Computed values

Pb2Sn2HgS5 (Cm), Cl substituting for S (site 5 of 5), 1 in 15 | hybrid DFT (HSE06) | theoretical largest Eg near the Fermi energy 0.755 eV | theoretical energy of the lowest unoccupied state relative to the highest occupied state 0.000 eV
Hf4CN3(10-10) (P-3m1, #164), 13.6 Å film | DFT-PBEsol | electronic density of states near the Fermi level (within about 0.2 eV) 0.313 states/eV per atom
Co2HoSi2(100) (I4/mmm, #139), 5.7 Å film | DFT-PBEsol | net magnetization 0.75 μB per atom
Ag3Y2LaMg3 (Amm2, #38) | DFT-PBEsol | mean atomic volume 23.5 Å³/atom
AgZnGa, (11-20) film, about 9 Å thick, with Au for the outermost Ag | DFT-PBEsol (remark: doubtful) | electronic density of states near the Fermi level (within about 0.2 eV) 0.285 states/eV per atom
MgYAu2 (P4/mmm), neutral Y vacancy, 32-atom cell, from the pure elements | DFT (r2SCAN) | defect formation energy 1.91 eV
TlHg2CsSe4 (I222, #23) | DFT-PBEsol | mean atomic volume 33.5 Å³/atom
ordered Mg0.5Cd0.5S0.5Se0.5 (Pm, #6), As substitutional on S (next to 3 Cd and 1 Mg), 1 in 8 | PET-OMAD-S (machine-learned potential) | ΔE_sub 2.26 eV
Co2Fe9Mn (P4/mmm, #123), Cu substitutional on Fe (site 4 of 4), 1 in 18 | DFT-PBEsol | electronic density of states near the Fermi level (within about 0.4 eV) 1.007 states/eV per atom | spin polarisation in the vicinity of the Fermi level 12.64 % | net spin magnetisation per cell 47.81 μ_B | max. atomic spin moment ms 2.564 μ_B
ordered MoS1.5Se0.5 (R3m, #160) | HSE12s | theoretical largest Eg near the Fermi energy 0.490 eV | theoretical energy of the lowest unoccupied state relative to the highest occupied state 0.490 eV [expt.: MoS1.5Se0.5 (alloy, P63/mmc): optical gap 1.79 eV (1 layer, photoluminescence)]
Mg2Cd2Hg4Te7Se (I4mm) | PET-OMat-S (machine-learned potential) | incompressibility 42 GPa
MgBaB2O5 (C2, #5), La substitutional on Ba, 1 in 6 | SG4 | ΔE_sub 1.46 eV
Zn11Sr (I4_1/amd, #141), Hg substitutional on Zn (site 1 of 3), 1 in 22 | DFT (r2SCAN) | ΔE_sub 0.19 eV
Al3AgNi2 (P4/mmm, #123) | DFT (r2SCAN) | incompressibility 142 GPa
Hf3AuCu2Zn3 (P31m), Zr substituting for Hf, 1 in 9 | DFT (r2SCAN) | electronic density of states near the Fermi level (within about 0.4 eV) 0.546 states/eV per atom
Mg2Rh5AlB2 (P4/mbm), C substituting for B, 1 in 8 | DFT (r2SCAN) | cell length a 9.325 angstrom | lattice constant c 2.902 angstrom | mean dopant–neighbour distance over the 6 closest atoms 2.130 angstrom | volumetric strain based on volume per atom -0.177 %
TiNb2Mo (Fm-3m), (110) surface, 4.5 Å film | hybrid DFT (HSE06) | theoretical band gap 0.00 eV
CoNbSi (P4/nmm, #129), In substitutional on Si, 1 in 8 | DFT (r2SCAN) | ΔE_sub 3.30 eV
PdTaF6 (C2/m) | rVV10 | minimum optical phonon frequency ω_min at the Γ point (imaginary modes negative) 41.65 1/cm
LaCaS2, (110) slab, about 12 Å thick ({100} on the underlying cubic axes), with Mg for the outermost Ca | DFT-PBEsol | electron work function 2.64 eV
Cu2Ag3(110) (P4mm, #99), 6.1 Å film | DFT (LDA) (remark: doubtful: it includes the strain energy of another functional's geometry) | specific surface energy 1.43 J/m2
SnTi4C2P (P-6m2, #187) | BEEF-vdW (remark: doubtful: it includes the strain energy of another functional's geometry) | formation enthalpy -0.88 eV per atom
Mo3Ti4HfSi8 (Pmm2, #25), As substitutional on Si (site 2 of 4), 1 in 16 | DFT (r2SCAN) | ΔE_sub -0.06 eV
PtCo4Ru2GeSi4 (I4mm, #107) | DFT-PBEsol | mean atomic volume 11.7 Å³/atom
Al3FeSc4 (P4/mmm, #123) | DFT (r2SCAN) | electronic density of states near the Fermi level (within about 0.4 eV) 0.360 states/eV per atom
Pt4S4Se3Te (Pm), neutral Pt vacancy (site 3 of 4), 24-atom cell, from the pure elements | r2SCAN+D3(BJ)-ATM (remark: doubtful: it includes the strain energy of another functional's geometry) | defect formation energy 2.72 eV
CdK2Cs2P2 (R-3m, #166) | DFT (LDA) | harmonic average of the effective mass of holes over crystal directions 1.176 m_e
Ti2WNbO8 (Cmm2, #35), neutral Nb antisite on the Ti site (site 2 of 2), 24-atom cell | DFT-PBEsol | electronic density of states near the Fermi level (within about 0.4 eV) 0.477 states/eV per atom
Sc7SnO12 (C2), far pair | DFT-PBEsol | defect–defect interaction energy (negative if attractive) -0.959 eV
ordered Al0.625In0.125Ga0.25Te0.25Se0.75 (Pm, #6) | rev-vdW-DF2 | mean atomic volume 26.9 Å³/atom
AlPtMo5Ti (Pmm2, #25), neutral vacant Pt site, 32-atom cell, from the pure elements | DFT-PBEsol | defect formation energy 4.28 eV
Pt2YMg, (110) slab, about 7 Å thick | hybrid DFT (HSE06) | theoretical band gap 0.00 eV